Simulation summary

| formula | space group | theory | result | lab value |
|---|---|---|---|---|
| WSe3Br6 | P-1 | DFT-HSE06 | calculated energy band gap 0.33 eV | - |
| MnSi2B2O8 | P321 | r2SCAN+U | atomic volume 10.1 Å3/atom | - |
| Li2FeGaO4 | Pmn21 | DFT-r2SCAN | max. atomic moment 3.70 Bohr magnetons; magnetization 0.00 T; ferromagnetic stabilization energy relative to the lowest competing magnetic order -5.5 meV per magnetic atom | - |
| MnFeRhSi | F-43m | DFT-r2SCAN | enthalpy of formation -0.42 eV/atom | - |
| α-MnSO4 | - | r2SCAN+U | atomic volume 11.7 Å3/atom | volume 12.09 Å³/atom (diffraction) |
| Sc(OH)2Br | P21/m | r2SCAN+rVV10 | density 3.22 g/cc; E_compound − E_competing phases 27 meV per atom; atomization energy per atom 4.74 eV/atom | - |
| KNdRu4As4 | C2/m | DFT-r2SCAN | density 7.65 g/cc; E_compound − E_competing phases 42 meV per atom; N(E_F) 0.45 per eV per atom | - |
| orthorhombic LaFeO3 | Pnma | r2SCAN+rVV10 | enthalpy of formation -2.85 eV/atom | formation enthalpy -1374 kJ/mol (298 K) |
| LuCuSbF | P4/nmm | DFT-r2SCAN | magnetization M 0.00 μB/atom | - |
| Bi2O3 | Pmn21 | r2SCAN+rVV10 | density 8.35 g/cc; atomization energy per atom 4.00 eV/atom | Bi2O3 (P21/c): cohesive energy 1735.6 kJ/mol (298 K, standard enthalpy of atomisation); Bi2O3 (phase not stated): density 9.044 g/cm³ (from fused basic nitrate) |
| Ra2SrMoO6 | R-3 | DFT-HSE06 | atomic volume 16.2 Å3/atom | - |
| PaRuSb | Pnma | DFT-r2SCAN | density 10.65 g/cc; atomization energy per atom 5.81 eV/atom | - |
| 2H-BaCoO3 | P63/mmc | r2SCAN+U | O2 release energy 2.29 eV per molecule; first-step weight loss due to O2 release 1.6 % | - |
| Mg2FeIr5B2 | P4/mbm | DFT-r2SCAN | magnetization M 0.00 μB/atom | - |
| CrSiF6 | P-1 | r2SCAN+rVV10 | atomic volume 11.2 Å3/atom | - |
| Cs2CeCl6 | Fm-3m | r2SCAN+rVV10 | calculated minimum vertical gap between the valence and conduction bands 1.97 eV | - |